First-principles data

LDA gives ScAlO3 (P21/m) a calculated Eg of 4.9 eV.
HSE gives ZrRu₃O₈ (Immm) (using the TiRu₃O₈ cell parameters) a calculated Eg of 0.0 eV.
r²SCAN+rVV10 predicts that Te₂Se (R3m) has a calculated Eg of 0.6 eV.
WC predicts that Sc₃In₂YN₆ (Amm2) has a calculated Eg of 0.5 eV.
HSE gives Ti2Sn (Cmmm) a calculated Eg of 0.0 eV.
HSE03 predicts that Ti₄GaPb (P6̄m2) has a calculated Eg of 0.0 eV.
HSE predicts that kesterite Ag₂ZnSnTe₄ ((001) biaxial strain, ε = +1.5%) has a calculated Eg of 0.9 eV.
mTASK gives LiHfIrSi (F4̄3m) a calculated Eg of 2.3 eV.
HSE gives marcasite-type FeSe₂ a calculated Eg of 1.6 eV. In experiments on FeSe2 (Pnnm), the band gap is 1.0 eV (orthorhombic).
HISS gives In₂Ga₄AsP₃Sb₂ (C2) a calculated Eg of 1.1 eV.
HSE gives ScYO₄ (Cm) a calculated Eg of 5.5 eV.
HSE gives CuAl (Pmmm) (using the PtAl cell parameters) a calculated Eg of 0.0 eV. Experiment gives unstrained CuAl (body-centered orthorhombic) a band gap of 0 eV (metallic, no gap).
LDA gives InGa₅As₆ (Pmm2) (remark: doubtful: the gap is so narrow that the bands may be crossed or inverted) a calculated Eg of 0.1 eV.
vdW-DF3-opt2 predicts that ordered Mg₀.₅Cd₀.₅S₀.₇₅Te₀.₂₅ (R3m) has a calculated Eg of 0.4 eV.
TASK gives ordered In₀.₅Ga₀.₂₅Al₀.₂₅Sb (I4̄2m) a calculated Eg of 0.9 eV.
CAM-B3LYP gives Pb₂HfGeN₄ (Cm) a calculated Eg of 5.3 eV.
RS-DDH+SOC predicts that Fr₂NaAlF₆ (Fm3̄m) has a calculated Eg of 9.9 eV.
rev-vdW-DF2 gives ordered Ga₀.₅Al₀.₅P₀.₇₅As₀.₂₅ (R3m) a calculated Eg of 1.2 eV.
HSE06+D3(BJ) predicts that Zr₃SSe₅ (P3m1) (under 2 GPa) has a calculated Eg of 0.8 eV.
HSE predicts that TiAl (Pnma) has a calculated Eg of 0.0 eV. As measured, TiAl (P4/mmm) has a band gap of 0 eV (metallic, no gap).
r²SCAN+SOC predicts that TiZrSnC (P6̄m2) has a calculated Eg of 0.0 eV.
vdW-DF2 gives ordered Mg₀.₂Hg₀.₈Se₀.₈Te₀.₂ (I4̄m2) ((001) biaxial strain, ε = +3.6%) a calculated Eg of 0.0 eV.
HSE predicts that Ti₄IrPt (P4/mmm) has a calculated Eg of 0.0 eV.
r²SCAN gives ordered Ga₀.₂₅Al₀.₇₅P₀.₅As₀.₅ (Pmm2) (under 6 GPa) a calculated Eg of 1.7 eV.
B3LYP predicts that GaB₃As₃Bi (P3m1) has a calculated Eg of 1.0 eV.
HSE predicts that MgGa2S4 (Cmcm) has a calculated Eg of 0.8 eV.
r²SCAN+rVV10 predicts that TiCoSi (P4/nmm) (under 15 GPa) has a calculated Eg of 0.0 eV.
mBEEF predicts that Ga₂AlN₃ (I4̄m2) ((110) biaxial strain, ε = -2.25%) has a calculated Eg of 3.0 eV. Measurements on Ga2AlN3 (alloy, P63mc) find a band gap of 4.09 eV (film, photoluminescence peak).
GGA-PBEsol gives Ba4GeAs (P4/mmm) a calculated Eg of 0.0 eV.
HSE03 gives Ti4Co7Ni (P2/m) (at 20 GPa) a calculated Eg of 0.0 eV.
DSH predicts that wurtzite ZnTe (P63mc) (+2.4% shear strain between [11-20] and [0001]) has a calculated Eg of 2.5 eV. When ZnTe (P63mc) is measured, the band gap is 2.3 eV (nanostructure, micro-photoluminescence of single nanowires at room temperature).
HSE gives Hf₂ZrN (Cmmm) (uniaxial strain ∥ [010]: +2.4%) a calculated Eg of 0.0 eV.